Simulation summary

Crystal & Space group & System & Theory & Remark & Result & measured \\
\hline
Ba$_2$FeLaO$_6$ & Fm-3m & - & DFT-HSE06 & not the ground state; doubtful: two programs disagree under PBEsol & calculated bandgap 2.02 eV & - \\
Pd3AgZn & C2/m & (001) surface, 7.0 Å film & DFT-PBEsol & - & electronic density of states near the Fermi level (within about 0.2 eV) 0.492 states/eV per atom & - \\
Fe$_2$NbV & P4/mmm & $\mathrm{v_{Nb}}^{×}$, 32-atom cell, μ$_i$ = μ$_i$(pure element) & DFT-PBEsol & doubtful: it relaxed to a cell whose proportions differ from the given one's by over 8% & ΔE$_f$ 2.64 eV & - \\
MgO$_8$Zn$_7$ & C2 & $\mathrm{Li_{i}}^{×}$, calculated in a cell of 32 atoms & DFT-HSE06 & - & calculated maximum bandgap in the neighbourhood of the Fermi energy 2.468 eV; calculated highest occupied to lowest unoccupied eigenvalue gap 0.000 eV & - \\
AsC$_2$Hf$_4$In & P-6m2 & (11-20)-oriented surface, film thickness 5.0 Å & DFT-r2SCAN & - & electronic density of states near the Fermi level (within about 0.2 eV) 0.504 states/eV per atom & - \\
BrCr$_2$ITe$_2$ & Pmm2 & 2D slab, 2 monolayers & r2SCAN+rVV10 & - & magnetization M 1.02 Bohr magnetons per atom & - \\
Al$_3$Cu$_3$Ni$_2$ & P-62m & $\mathrm{V_{Cu}}^{×}$, calculated in a cell of 24 atoms & DFT-PBEsol & - & electronic density of states near the Fermi level (within about 0.4 eV) 0.337 states/eV per atom & - \\
TiTaC & R3m & neutral C vacancy (site 1 of 2), 24-atom cell, from the pure elements & DFT (LDA) & doubtful: it includes the strain energy of another functional's geometry & ΔE$_f$ 2.95 eV & - \\
YScPd2 & Fm-3m & neutral Pd-on-Y antisite, 32-atom cell & DFT-PBEsol & - & electronic density of states near the Fermi level (within about 0.4 eV) 0.636 states/eV per atom & - \\
ilmenite-type MgGeO3 & R-3 & - & DFT-r2SCAN & - & a-axis length 4.945 angstrom; unit-cell parameter c 13.73 angstrom & a = 4.938, c = 13.743 Å (diffraction) \\
La$_4$O & R-3m & - & DFT-HSE06 & - & electronic density of states near the Fermi level (within about 0.4 eV) 0.849 states/eV per atom & - \\
In5Sn2Bi4 & P2/m & neutral Bi-on-In antisite (site 2 of 3), 33-atom cell & DFT-r2SCAN & - & electronic density of states near the Fermi level (within about 0.4 eV) 0.471 states/eV per atom & - \\
CsNaSb & I4/mmm & - & DFT-PBEsol & without LO-TO splitting & highest optical phonon frequency at Γ 206 cm-1 & - \\
Ca$_3$InNi$_8$ & R3m & - & OFR2 & - & electronic density of states near the Fermi level (within about 0.4 eV) 0.853 states/eV per atom & - \\
SnGe4Si & P1 & Pb substituting for Sn (next to 2 Ge and 2 Si), 1 in 4 & DFT-r2SCAN & - & electronic density of states near the Fermi level (within about 0.4 eV) 0.038 states/eV per atom & - \\
stannite-type Cu$_2$HgSiTe$_4$ & - & $\mathrm{Se_{Te}}$, substitution level 1/16 & DFT-PBEsol & - & substitutional energy -0.29 eV & - \\